BLYP predicts that ordered Cd0.5Zn0.5Te [P3m1, trigonal] (+1% (0001) biaxial strain) has a theoretical band gap E_g of 0.32 eV.
MACE-MPA-0 (machine-learned potential) predicts that Co2PtNi9 [P4/mmm, tetragonal] has a c44 of 134.1 GPa, a Poisson's ratio (Voigt–Reuss–Hill average) of 0.300, a longitudinal sound velocity v_l (polycrystalline) of 5.928 km/s, a polycrystalline shear wave velocity of 3.170 km/s and an elastic Debye temperature θ_D of 468.4 K.
vdW-DF-cx predicts that ordered Cd0.5Zn0.5WO4 [P2, monoclinic] (remark: doubtful) has a harmonic mean of the directional hole effective masses of 1.099 m₀.
LAK predicts that VNi3N [Pm-3m, cubic] (remark: doubtful: it includes the strain energy of another functional's geometry) has a formation energy of 0.05 eV per atom.
LDA gives In3AlO6 [R3] (remark: doubtful) a harmonic mean of the directional hole effective masses of 2.658 m₀.
PBEsol gives ordered Ge1.5Si1.5N4 [C2, monoclinic] an arithmetic mean of the Voigt and Reuss shear moduli of 121.2 GPa and a Young's modulus E in the Hill approximation of 308.9 GPa.
PET-OMAD-S (machine-learned potential) gives BiAlTa2Se8 [P2, monoclinic] (remark: doubtful: it includes the strain energy of another functional's geometry) a formation energy of -0.59 eV per atom.
PBE+rVV10L gives BePtO3 [Cmcm, orthorhombic] (under 4 GPa) a theoretical E_g (direct) of 0.957 eV.
PBEsol predicts that a free-standing 2D crystal of AgCrP2Se6 (uniaxial strain of +3.6% in the sheet plane, transverse to the shortest primitive vector, no Poisson relaxation) has an ionization potential (IP) of 5.43 eV.
r2SCAN gives ordered Zn0.75Cd0.25Te [P-43m, cubic] a mean atomic volume of 30.2 Å^3/atom.
PET-MAD-S 1.6 (machine-learned potential) predicts that AlB2-type YB2 [P6/mmm] has a lowest Γ-point phonon frequency excluding acoustic modes (imaginary reported as negative) of 323.0 cm^-1.
PBE gives WMoO6 [P21] (-1.5% uniaxial strain along [010]) (remark: doubtful) a CBM effective mass of 0.58 m₀.
PET-MAD-S 1.6 (machine-learned potential) predicts that PdPt2NiSi4 [Pm, monoclinic] has a mean atomic volume of 14.3 Å^3/atom.
PET-OMat-S (machine-learned potential) predicts that Co4InTl [P-6m2, hexagonal] has a lowest Γ-point phonon frequency excluding acoustic modes (imaginary reported as negative) of -75.50 cm^-1.
Measurements on K4ZnAs2 (R-3m) find a volume of 36.67 Å³/atom (293 K, diffraction). PBEsol predicts that K4ZnAs2 [R-3m] has a mean atomic volume of 35.6 Å^3/atom.
PBE predicts that TaSiCSn [Pmm2, orthorhombic] (uniaxial strain ∥ [001]: -1.5%) has a density of electronic states g(E) within roughly 0.2 eV on either side of the Fermi level of 0.647 states/eV per atom.
r2SCAN gives VW [Cmmm] a density of electronic states g(E) within roughly 0.4 eV on either side of the Fermi level of 0.819 states/eV per atom.
LAK gives IrPtPd2Si4 [Pm, monoclinic] a mean atomic volume of 15.1 Å^3/atom.
GW (G0W0@PBE) predicts that ordered SnSe0.5Te0.5 [R-3m, rhombohedral] (remark: doubtful: the step to a band edge, which was taken from another method's bands, may not hold here) has a theoretical band gap E_g of 0.00 eV.
As measured, CoS2 (Pa-3) has a volume of 14.16 Å³/atom (295 K, diffraction). PBE predicts that pyrite cobalt disulfide has a mean atomic volume of 13.8 Å^3/atom.
PBE gives CrVIrC2 [Pnnm] a maximum local spin moment of 0.000 Bohr magnetons.
PBEsol gives Ga2TeS [R-3m] an elastic Debye temperature θ_D of 229.9 K.
PBE predicts that ordered InAs0.75P0.25 [P-43m, cubic] has a formation energy of -0.23 eV per atom.
rev-vdW-DF2 predicts that Ge2SbGaTe5 [P3m1] (-2.4% biaxial strain in the (0001) plane, other dimensions held) has a mean in-plane normal stress in the tension-positive convention of -2.675 GPa.
PBE predicts that a free-standing 2D crystal of Cr2F3Cl3 (uniaxial strain ε_yy = +2.4%, y in-plane and ⊥ shortest lattice vector) has a net spin moment of 0.75 Bohr magnetons per atom.
PBEsol gives NiZn4 [Im-3m, cubic] (remark: without LO-TO splitting) a highest phonon wavenumber at q = 0 (without LO–TO splitting) of 317 cm^-1.
revPBE+D3(BJ) predicts that ordered AlP0.5As0.5 [Pmn2_1, orthorhombic] (at the lattice parameters of Ga2PAs) has a theoretical E_g (direct) of 1.712 eV.
PBE gives In2GaAlO6 [R3] an a-axis length of 5.290 angstrom, a lattice parameter c of 13.94 angstrom, a theoretical density of 6.226 g/cm³, a nearest-neighbor distance averaged over all atoms of 1.996 angstrom, a minimum first-shell distance around Al of 1.948 angstrom and a maximum first-shell bond length around aluminum of 1.984 angstrom.
MACE-MPA-0 (machine-learned potential) predicts that HfSnSi2O8 [I-4m2] has a mean atomic volume of 11.0 Å^3/atom.
MACE-MPA-0 (machine-learned potential) predicts that MnPdF4 [Cmmm, orthorhombic] has an arithmetic mean of the Voigt and Reuss shear moduli of 28.81 GPa and a Young's modulus E in the Hill approximation of 77.86 GPa.
LDA gives Cs2Sc2SO3 [R-3m, rhombohedral] a CBM effective mass of 0.38 m₀.
HSE06 predicts that a free-standing 2D crystal of ordered InSe0.5S0.5 (remark: doubtful) has an ionization potential (IP) of 6.63 eV.